Simulation summary

Formula, Space group, Case, Method, Remark, Result, measured
Mo-Ru compound MoRu3, "P63/mmc, No. 194", -, isotropic Eliashberg theory in r2SCAN, -, isotropic Eliashberg Tc 7.8 K, -
Mg14CdZnO16, P4/mmm, -, hybrid DFT (HSE06), -, heat of formation -2.57 eV/atom, -
LaEuAlO4 (lanthanum europium aluminum oxide), "I4mm, No. 107", temperature: 300, Boltzmann equation in the hybrid HSE06, -, mean relative phonon linewidth at room temperature (HSE06) 2.4 %; relative weight of the Wigner coherence term in κ_lat at room temperature (BTE with the HSE06 hybrid functional) 4.35 %, -
NaV3O5(PO4)2, "Pna21, No. 33", -, r2SCAN+U, -, theoretical lowest direct bandgap 2.31 eV, -
Ti5NbC3 (titanium niobium carbide), "C2/m, No. 12", -, r2SCAN+rVV10, -, V/N 13.3 Å³ per atom, -
Nb3SBr6Cl, P3m1, -, r2SCAN+rVV10, -, volumetric mass density 5.02 g/cm3; energy above the lowest-energy combination of other phases 10 meV atom⁻¹; cohesive energy per atom 4.31 eV/atom, -
Ca3Cu4Zn4, I-43m, -, DFT (r2SCAN), -, "λep⟨(ħω)²⟩ 56.3 meV²; α²F-weighted log-average phonon energy from r2SCAN, including any correction for SOC 12.2 meV", -
Al4TiO8 (aluminum titanium oxide), "C2/m, No. 12", -, Boltzmann equation in r2SCAN, -, "ratio of coherence conductivity κc to total lattice thermal conductivity κL at 600 K (BTE with the r2SCAN functional) 13.00 %; lattice thermal conductivity anisotropy ratio κ_max/κ_min at 600 K (BTE, r2SCAN) 2.71; lowest principal lattice thermal conductivity at 600 K from the phonon Boltzmann equation with r2SCAN force constants 5.27 W/m-K; r2SCAN Boltzmann-equation mean phonon linewidth relative to frequency at 600 K 3.09 %; avg. lattice thermal conductivity (LTC) at 600 K with the r2SCAN meta-GGA 8.76 W/m-K", -
yttrium monoxide (YO), "R-3m, No. 166", -, r2SCAN+rVV10, -, theoretical bandgap energy 0.00 eV, -
CuCdAlTe3, C2221, (011) surface, DFT (r2SCAN), -, ionization energy 5.14 eV, -
SrZnGe (strontium zinc germanide), "P-6m2, No. 187", (0001) face, DFT (r2SCAN), -, surface energy γ 0.96 J/m^2, -
W3Mn2, P4/mmm, -, DFT (r2SCAN), -, modulus of elasticity in shear 73 GPa; modulus of elasticity 197 GPa, -
α-copper(I) tetrachloroaluminate, -, -, r2SCAN+rVV10, -, modulus of elasticity in shear 10 GPa; modulus of elasticity 25 GPa, -
Hf-Mn-Al compound Hf2MnAl3, "R-3m, No. 166", -, r2SCAN+DMFT at 600 K with a fixed double counting, -, resistivity change with the assumed scattering rate scaled by 0.1 30 %; electronic contribution to the thermal conductivity of the paramagnetic phase at 600 K (DMFT) 12.3 W/m-K, -
Bi2ZnFe2O8(OH)2, P21/c, -, r2SCAN+U, without LO-TO splitting, highest optical phonon frequency at Γ 3397 1/cm, -
Ba2CuIrO6 (barium copper iridium oxide), "I4/m, No. 87", "gap: own, wavelength: 248, period: 100, width: 30, height: 150", "Meep, on r2SCAN", -, WGP ER (λ = 248 nm) 17.7 dB; wire grid polarizer transmission (248 nm) 51 %, -
Pt4SeS3, "I-42m, No. 121", -, DFT (r2SCAN), -, bulk elastic modulus 136 GPa, -
Sc-Co-Ga compound ScCoGa3, "Pnma, No. 62", -, DFT (r2SCAN), -, "majority-minus-minority spin polarisation of the current 0.00 %; min. plasma freq. over all directions 2.17 eV; maximum directional plasma frequency ωp,max 4.18 eV; ρ0λ 20.7 10⁻¹⁶ Ω m²; resistivity × electron MFP, best axis 12.4 10⁻¹⁶ Ω m²; product of bulk resistivity and mean free path along the least favourable axis 35.8 10⁻¹⁶ Ω m²", -
La3HgO (lanthanum mercury oxide), "Pm-3m, No. 221", -, r2SCAN+rVV10, -, volumetric mass density 8.26 g/cm3; energy above the lowest-energy combination of other phases -3 meV atom⁻¹; cohesive energy per atom 4.76 eV/atom; total density of states (TDOS) at EF 0.63 per eV per atom, -
Sr3Si2As4, C2/c, -, DD-r2SCANH with spin-orbit coupling, -, theoretical bandgap energy 1.71 eV, -
TlAlSiO4, "Pnma, No. 62", -, hybrid DFT (HSE06), -, theoretical bandgap energy 4.82 eV, -
KCuZrS3, Cmcm, -, hybrid DFT (HSE06), -, theoretical bandgap energy 1.48 eV, "band gap 1.4 eV (powder, diffuse reflectance)"
Li-Ba-Ag-Bi compound LiBa2Ag3Bi4, "P-4m2, No. 115", "gap: HSE06, wavelength: 365, period: 100, width: 30, height: 150", "Meep, on PBEsol", -, WGP ER (λ = 365 nm) 28.0 dB; wire grid polarizer transmission (365 nm) 66 %, -
GdMoO4Br, "P-1, No. 2", -, DFT (r2SCAN), the magnetic order is undecided, magnetic moment per atom 0.00 μ_B/atom, -